Simulation summary

Within DFT-PBE, Si8CGe7 (Amm2) is found to have a mean density of states in a window of roughly ±0.4 eV centred on EF of 0.063 states/eV per atom.
The (110) surface plane of Cr₃Te (Fm3̄m, no. 225) (t_film = 4.2 Å) was studied in DFT (LDA), where its magnetization M equals 0.00 μB per atom.
Within PET-OMat-S (machine-learned potential), NbAs (I4₁md, no. 109) is found to have an average volume per atom of 17.9 Å³/atom. In the lab, it shows a volume of 17.39 Å³/atom (diffraction).
Within DFT-PBE, the (010) surface of HfZrO4 (P21/m) (3.6 Å film) is found to have an ionisation energy of 6.21 eV.